First-principles data

With DFT (LDA), we obtain for orthorhombic YReFe<sub>2</sub>Si<sub>2</sub> in #65 (lattice fixed to that of YReRu<sub>2</sub>Si<sub>2</sub>) a net magnetic moment μ of 0.44 μB/atom.

With DFT (r2SCAN), we obtain for MnGa4 in Im-3m (+2.4% biaxial strain in the (001) plane, other dimensions held) a net magnetic moment μ of 0.00 μB/atom.

Calculations on orthorhombic K<sub>2</sub>ZnMn<sub>2</sub>O<sub>6</sub> in #20 with DFT (r2SCAN) yield a net magnetic moment μ of 0.55 μB/atom.

With LAK, we obtain for MnCoNi6 in P4/mmm a net magnetic moment μ of 1.28 μB/atom.

With DFT (PBEsol), we obtain for a free-standing 2D crystal of VSSe (biaxially strained in plane by +0.5%) a net magnetic moment μ of 0.11 μB/atom.

Calculations on TiNiSi-type MnNiGe with DFT (PBE) yield a net magnetic moment μ of 0.99 μB/atom.

Calculations on monoclinic VPtTe<sub>4</sub> in #12 with DFT (LDA) yield a net magnetic moment μ of 0.22 μB/atom.

With LDA (VWN), we obtain for Ba2RuNbO6 in P4/mmm (+3% biaxial strain in the (110) plane) a net magnetic moment μ of 0.05 μB/atom.

Calculations on monoclinic NiZnO<sub>2</sub> in #8 with DFT (PBEsol) (remark: not the ground state) yield a net magnetic moment μ of 0.00 μB/atom.

With DFT (PBEsol), we obtain for MnAl4 in Im-3m a net magnetic moment μ of 0.00 μB/atom.

Calculations on cubic CsRbMnF<sub>6</sub> in #216 with PBEsol+U yield a net magnetic moment μ of 0.33 μB/atom.

Calculations on MnFeNi2 in Pmmm (+2% biaxial strain in the (100) plane, other dimensions held) with DFT (PBE) yield a net magnetic moment μ of 1.91 μB/atom.

Calculations on alpha-cobalt in #194 with DFT (PBE) yield a net magnetic moment μ of 1.59 μB/atom. In experiments on it, the saturation moment per atom is 1.72 μB (from saturation magnetisation).

With rSCAN, we obtain for calcite-type manganese carbonate (remark: not the ground state) a net magnetic moment μ of 1.00 μB/atom.

Calculations on trigonal MnNiAsBr in #156 (at 4 GPa) with DFT (LDA) yield a net magnetic moment μ of 0.75 μB/atom.

With LAK, we obtain for rhombohedral Mn<sub>3</sub>Fe<sub>3</sub>GaSi in #160 (+1.5% [0001] uniaxial strain) a net magnetic moment μ of 1.87 μB/atom.

Calculations on L10 iron palladium in #123 with RPBE yield a net magnetic moment μ of 1.66 μB/atom. When FePd (alloy, Fm-3m) is measured, the saturation moment per atom is 1.685 μB (magnetic induction).

Calculations on orthorhombic Mn<sub>4</sub>InAlB<sub>4</sub> in #65 with DFT (PBEsol) (remark: doubtful: it relaxed to a cell whose proportions differ from the given one's by over 8%) yield a net magnetic moment μ of 0.10 μB/atom.

Calculations on rhombohedral TaV<sub>2</sub>MoO<sub>6</sub> in #146 (-1% [0001] uniaxial strain) with DFT (PBE) yield a net magnetic moment μ of 0.31 μB/atom.

Calculations on hexagonal WVSe<sub>2</sub>Te<sub>2</sub> in #187 with DFT (LDA) yield a net magnetic moment μ of 0.14 μB/atom.

With DFT (LDA), we obtain for rhombohedral vanadium(III) oxyfluoride in #148 a net magnetic moment μ of 0.67 μB/atom.

With DFT (PBEsol), we obtain for monoclinic Fe<sub>2</sub>IrNi in #10 (remark: not the ground state) a net magnetic moment μ of 1.34 μB/atom.

With DFT (PBEsol), we obtain for CoPt2NiAl4 in I4mm (+2% biaxial strain in the (001) plane, other dimensions held) a net magnetic moment μ of 0.09 μB/atom.

With PBE+U, we obtain for Na2Cr2SnO6 in C2/m a net magnetic moment μ of 0.55 μB/atom.